Calculated properties

- Ca2O2Br2Cl in Cm: r²SCAN+rVV10 volume 22.2 Å³/atom
- InTl₃K₂Br₆ in C2, No. 5: hybrid DFT (HSE06) theoretical band gap 3.26 eV
- Au₄Y in I4/mmm, No. 139: DFT (r2SCAN) density of states within about 0.2 eV of the Fermi level 0.354 states/eV per atom
- TaCs₂OF₅ in I4mm, No. 107: DFT (PBEsol) formation energy -3.09 eV/atom
- CuNiIr in P3m1, No. 156: hybrid DFT (HSE06) theoretical band gap 0.00 eV
- Ga₃NiLa in I4̄m2, No. 119: SevenNet-l3i5 (machine-learned potential) (remark: without LO-TO splitting) highest zone-center phonon 216 cm-1
- InLaSi₂ in P3̄m1, No. 164: DFT (r2SCAN) (remark: without LO-TO splitting) highest zone-center phonon 308 cm-1
- Co3AgC in Pm-3m: HSEsol magnetic moment 1.16 μB/atom
- Hg₇Se₃Te₄ in R3m, No. 160: rMS-RPBEl (remark: doubtful: it includes the strain energy of another functional's geometry) formation energy -0.18 eV/atom
- TaLuS₄ in P2/c, No. 13: DFT (r2SCAN) hole mass (harmonic mean over directions) 0.474 m_e
- AlAgCl₃Br in P1, No. 1: HISS+SOC theoretical band gap 5.57 eV
- Ba₃Se₂Te in P3̄m1, No. 164: PBEsol+D3 formation energy -1.94 eV/atom
- MgCdSe2 in R3m: hybrid DFT (HSE06) theoretical smallest direct gap 2.293 eV
- Pt₂Si (diplatinum silicide) in Fm3̄m, No. 225: DFT (PBEsol) lowest optical phonon at the zone centre (negative if imaginary) 164.3 cm⁻¹
- K₂Te (dipotassium telluride) in P4/nmm, No. 129: SevenNet-l3i5 (machine-learned potential) volume 42.3 Å³/atom [experimental value: K2Te (Fm-3m): volume = 45.15 Å³/atom (diffraction)]
- SrS₃ (strontium trisulfide) in Pc, No. 7: DFT (PBEsol) electron effective mass 0.60 m_e
- Au₂KCs₃P₂ in Pm, No. 6: r²SCAN+D3(BJ)-ATM hole mass (harmonic mean over directions) 1.339 m_e
- Ti2PtNiGe2 in P-4m2: PET-OMat-S (machine-learned potential) formation energy -0.76 eV/atom
- gamma-H₄NI: r²SCAN+D3(BJ) formation energy -0.56 eV/atom [experimental value: H4NI (Fm-3m): formation enthalpy = -201.4 kJ/mol (298 K)]
- YVO₄ (yttrium vanadate) in I4₁/amd, No. 141, sheared by +4.5% between the [001] and [100] axes: MACE-MPA-0+D3(BJ) (machine-learned potential) energy relative to the unstrained cell 3.432 meV/atom, shear stress 1.758 GPa
- AlFe₂Zr₂ in Immm, No. 71, under uniaxial strain of -3% in the [100] direction: hybrid DFT (HSE06) volume 15.8 Å³/atom
- Ru₃Ta₂La in P4/mmm, No. 123: DFT (r2SCAN) volume 17.9 Å³/atom
- Ni₂ZrP₂ in I4/mmm, No. 139, (100)-plane biaxial strain: -0.5%: DFT (r2SCAN) density of states within about 0.2 eV of the Fermi level 0.321 states/eV per atom, energy relative to the unstrained cell 0.652 meV/atom, mean in-plane stress, positive in tension -1.783 GPa
- AgPt₅ in Cmmm, No. 65: DFT (r2SCAN) volume 15.5 Å³/atom
- PtTa in Pmma, No. 51: DFT (PBEsol) density of states within about 0.2 eV of the Fermi level 0.784 states/eV per atom, mean Fermi velocity 4.028 10⁵ m/s, shear modulus (Hill average) 120.7 GPa, Young's modulus (Hill average) 315.2 GPa, Poisson's ratio (Hill average) 0.306, longitudinal speed of sound in a polycrystal 4.697 km/s
- Al6N2P3As in P3m1: DFT (PBEsol) volume 17.2 Å³/atom
- InAsO4 in I41/a: DFT (LDA) formation energy -1.66 eV/atom [experimental value: InAsO4 (phase not stated): formation enthalpy = -233.8 kcal/mol (298 K)]
- FeCoGa2 in C2/m: PBEsol+SOC density of states within about 0.4 eV of the Fermi level 0.887 states/eV per atom, largest spin moment on one atom 0.665 μB, largest orbital moment on one atom, in size 0.025 μB
- MnCu5 in Cmmm: PBEsol+DMFT largest lasting moment of a d shell in the paramagnet 3.578 μB, largest instantaneous moment of a d shell 3.698 μB
- RuMoVTa in P4mm, No. 99, (100)-plane biaxial strain: +0.5%: DFT (r2SCAN) lattice constant c 6.258 Å, density 11.75 g/cm³, mean distance to the nearest neighbour 2.668 Å, shortest distance from V to its first shell of neighbours 2.630 Å, longest distance from V to its first shell of neighbours 2.702 Å, strain normal to the (100) plane -0.313 %
- Rb₂TeBr₄I₂ in C2/m, No. 12: hybrid DFT (HSE06) theoretical band gap 2.24 eV
- CuRuHfSi₂ in I4̄m2, No. 119: HISS theoretical band gap 0.00 eV